Task: estimate the WC result for MgCdCu2O4 (Pm) (Pm order with 62% unlike pairs).
Answer: largest on-site spin moment 0.001 Bohr magnetons

Task: estimate the PBE+U result for Mg3MnCr8O16 (Cm).
Answer: largest on-site spin moment 4.560 Bohr magnetons

Task: estimate the DFT-LDA result for InCrBr3 (P21/c).
Answer: largest on-site spin moment 4.012 Bohr magnetons

Task: estimate the PBE+U result for K3FeF6 (Fm-3m).
Answer: largest on-site spin moment 4.420 Bohr magnetons

Q: What does r2SCAN meta-GGA give for Cs2KCoF5 (P4/mbm)?
A: The largest on-site spin moment is 2.710 Bohr magnetons.

Q: What does DFT (PBE) give for Ba2MnSnO6 (P-3m1) (-1% uniaxial strain along [0001])?
A: The largest on-site spin moment is 2.754 Bohr magnetons, the elastic strain energy is 1.134 meV/atom and the uniaxial tensile stress (negative in compression) is -2.075 GPa.

Q: What does HSEsol give for Cd2MnZnS4 (Cm)?
A: The largest on-site spin moment is 4.480 Bohr magnetons.

Q: What does HSE06 hybrid DFT give for tetragonal MoO2?
A: The largest on-site spin moment is 1.201 Bohr magnetons.

Q: What does DFT-LDA give for CdI2-type CoBr2?
A: The largest on-site spin moment is 2.225 Bohr magnetons.
As measured, it has an ordered moment of 2.8 μB (for Co, neutron diffraction).

Task: estimate the DFT (PBE) result for CrNbF6 (I4/mmm) (+3% biaxial strain in the (001) plane).
Answer: largest on-site spin moment 3.673 Bohr magnetons, elastic strain energy 19.11 meV/atom and average in-plane normal stress (+ tensile, − compressive) 5.745 GPa

Task: estimate the PBE+U result for Eu2Ir6Rh6P7 (P-3).
Answer: largest on-site spin moment 6.670 Bohr magnetons

Q: What does rVV10 give for CuH4CoO4 (P-1) (+0.8% uniaxial strain along [100])?
A: The largest on-site spin moment is 2.544 Bohr magnetons, the elastic strain energy is 0.105 meV/atom and the uniaxial tensile stress (negative in compression) is 0.529 GPa.

Q: What does PBE+U give for Ti2V6AgO13 (P1)?
A: The largest on-site spin moment is 2.520 Bohr magnetons.

Task: estimate the DFT (PBE) result for VP2O7 (P21) (+1.2% biaxial strain in the (100) plane).
Answer: largest on-site spin moment 0.799 Bohr magnetons, elastic strain energy 1.957 meV/atom and average in-plane normal stress (+ tensile, − compressive) 1.944 GPa

Task: estimate the DFT (PBE) result for ScBi2FeO6 (R3) (+1.5% uniaxial strain along [0001]) (remark: not the ground state).
Answer: largest on-site spin moment 4.138 Bohr magnetons

Q: What does DFT (PBEsol) give for Cu6FeGeS8 (F-43m) (at 10 GPa) (remark: doubtful)?
A: The largest on-site spin moment is 1.290 Bohr magnetons.